Task: estimate the DFT-PBE result for ZrTiNb₂N₄ [C2/m].
Answer: density of states within about 0.2 eV of the Fermi level 0.345 states/eV per atom

Task: estimate the DFT (LDA) result for a two-dimensional (2D) nanosheet of BVCGe [R3m] (1L nanosheet).
Answer: density of states within about 0.2 eV of the Fermi level 0.436 states/eV per atom

Task: estimate the DFT (LDA) result for beta-FeB [Pnma].
Answer: density of states within about 0.2 eV of the Fermi level 0.830 states/eV per atom, spin polarisation near the Fermi level -65.68 % and largest spin moment on one atom 1.309 μB
In the lab, it shows an ordered moment of 1.1 μB (for Fe, 4 K, magnetisation).

Q: What does revPBE give for the (111) face of manganese [Fm3̄m] (d_slab = 6.1 Å) (remark: doubtful)?
A: The density of states within about 0.2 eV of the Fermi level is 1.681 states/eV per atom.

Task: estimate the r²SCAN+rVV10 result for orthorhombic ruthenium diboride.
Answer: density of states within about 0.2 eV of the Fermi level 0.195 states/eV per atom

Q: What does DFT-PBEsol give for the (11-20) surface of V2CAs [P63/mmc] (6.1 Å film)?
A: The density of states within about 0.2 eV of the Fermi level is 0.848 states/eV per atom.

Task: estimate the PBE+D3(BJ) result for TaVS₅ [Pmm2].
Answer: density of states within about 0.2 eV of the Fermi level 0.269 states/eV per atom

Q: What does PBE+D3(BJ) give for a two-dimensional (2D) nanosheet of hafnium ditelluride [P3̄m1] (4-layer-thick film)?
A: The density of states within about 0.2 eV of the Fermi level is 0.285 states/eV per atom.

Q: What does DFT-PBEsol give for a (110)-oriented film of tantalum carbide (≈8-Å-thick layer)?
A: The density of states within about 0.2 eV of the Fermi level is 0.350 states/eV per atom.

Task: estimate the DFT-PBE result for the (10-10) surface of TiAlC2 [R-3m] (5.3 Å film).
Answer: density of states within about 0.2 eV of the Fermi level 0.402 states/eV per atom

Task: estimate the DFT-PBEsol result for the (311) face of α-aluminum (d_slab = 6.1 Å).
Answer: density of states within about 0.2 eV of the Fermi level 0.365 states/eV per atom

Task: estimate the DFT-PBEsol result for the (001) face of rutile osmium dioxide (d_slab = 6.4 Å).
Answer: density of states within about 0.2 eV of the Fermi level 0.512 states/eV per atom